DFT results

| compound | space group | case | functional | remark | result | measured |
|---|---|---|---|---|---|---|
| W4Mo | Fmmm | +0.8% uniaxial strain along [010] | DFT (PBEsol) | - | lowest ω_opt(Γ) (< 0 if imaginary) 80.18 cm⁻¹ | - |
| HfTaN2 | P-3m1 | - | DFT (PBEsol) | - | elastic stiffness constant C13 165.6 GPa; elastic stiffness constant C33 694.0 GPa; elastic stiffness constant C44 204.4 GPa; ν (Hill average) 0.222; longitudinal wave velocity of the polycrystalline aggregate 6.362 km s⁻¹; v_t (polycrystal) 3.804 km s⁻¹ | - |
| MgCu2B2 | I4/mmm | - | DFT (r2SCAN) | - | electronic density of states near the Fermi level (within about 0.2 eV) 0.323 states/eV per atom; unscreened plasma energy averaged over polarisation directions 5.264 eV; ab-plane unscreened plasma frequency 5.068 eV; c-axis Drude plasma frequency 5.637 eV; product of resistivity and electron mean free path, averaged over directions 11.33 10⁻¹⁶ Ω m²; c-axis resistivity scaling figure of merit (ρ_0λ) 10.38 10⁻¹⁶ Ω m² | - |
| WNi3Zn2 | P4/mmm | - | DFT (r2SCAN) | - | calculated band gap E_g 0.00 eV | - |
| CuAgZnSiS₄ | I4̄, #82 | - | DFT (PBEsol) | without LO-TO splitting | highest phonon wavenumber at q = 0 (without LO–TO splitting) 490 cm⁻¹ | - |
| Si3Ge7 | R3m | +2% biaxial strain in the (0001) plane | Tersoff (force field) | - | V/N 22.5 Å³ per atom | - |
| ZnSb₂Te | R3m, #160 | - | HSE06+D3(BJ) | - | calculated direct band gap 0.514 eV | - |
| L11 PdAg | R-3m | - | DFT (r2SCAN) | - | resistivity–mean free path product in the basal plane 8.268 10⁻¹⁶ Ω m²; c-axis resistivity scaling figure of merit (ρ_0λ) 13.53 10⁻¹⁶ Ω m² | - |
| GeHfO₄ | Cmmm, #65 | - | DFT (r2SCAN) | - | direction-averaged hole mass m_h (harmonic mean) 1.659 m_0 | - |
| SrMoF₆ | P312, #149 | +1.6% biaxial strain parallel to (112̄0), zero out-of-plane strain | HLE17 | - | largest local magnetic moment (spin contribution) 1.791 μB | - |
| HfNi4 | I4/m | - | hybrid DFT (HSE06) | - | electronic density of states near the Fermi level (within about 0.2 eV) 0.660 states/eV per atom; VRH shear modulus G 48.12 GPa; Young's modulus (Voigt–Reuss–Hill average) 133.0 GPa; elastic stiffness constant C11 252.5 GPa; elastic stiffness constant C12 141.3 GPa; elastic stiffness constant C13 167.3 GPa | - |
| Mg₃ZnSi₂S₈ | R3̄m, #166 | - | PET-OMat-S (machine-learned potential) | - | B_0 78 GPa | - |
| In₂GaAl₂Sb₅ | Imm2, #44 | - | SCAN+rVV10 | - | V/N 31.0 Å³ per atom | - |
| L12 TiPd₃ | Pm3̄m, #221 | under biaxial strain of +0.75% in the (111) plane | DFT (r2SCAN) | doubtful: the average over energy may be far from the value at the Fermi level itself, and can even change the other way | electronic density of states near the Fermi level (within about 0.2 eV) 0.526 states/eV per atom | - |
| B2 MgY | - | - | DFT (LDA) | without LO-TO splitting | highest phonon wavenumber at q = 0 (without LO–TO splitting) 234 cm⁻¹ | - |
| InAlPAs | Pmc21 | - | PET-OMat-S (machine-learned potential) | - | lattice thermal conductivity (κ_xx + κ_yy + κ_zz)/3 at 300 K 18.00 W/m·K; κ_l,avg (300 K, no isotope scattering) 18.04 W/m·K | - |
| NbTaV | Imma, #74 | - | DFT (PBEsol) | - | longitudinal wave velocity of the polycrystalline aggregate 4.942 km s⁻¹; v_t (polycrystal) 2.185 km s⁻¹; elastic-constant Debye temperature T_D 287.9 K | - |
| YLuPdZnO₆ | R3, #146 | - | BEEF-vdW | - | ΔH_f -2.15 eV/atom | - |
| Pb₅Se₄Te | C2/m, #12 | +1.5% uniaxial deformation along [001] | GFN1-xTB (tight binding) | without LO-TO splitting | highest phonon wavenumber at q = 0 (without LO–TO splitting) 179 cm⁻¹ | - |
| H₅NCl₂ | Imm2, #44 | - | PET-OMat-S+D3(BJ) (machine-learned potential) | - | V/N 13.6 Å³ per atom | - |
| Al₃BP₄ | P4̄m2, #115 | - | DFT (r2SCAN) | - | B_0 102 GPa | - |
| kesterite CZTSe | I4̄, #82 | - | hybrid DFT (HSE06) | - | V/N 23.4 Å³ per atom | Cu2ZnSnSe4 (I-42m): volume = 22.93 Å³/atom (diffraction) |
| lead(IV) oxide | C2/m, #12 | 3 GPa | DFT (PBEsol) | - | lowest ω_opt(Γ) (< 0 if imaginary) 73.95 cm⁻¹ | - |
| Ba₄GeP | P4/mmm, #123 | - | r²SCAN+SOC | - | V/N 40.3 Å³ per atom | - |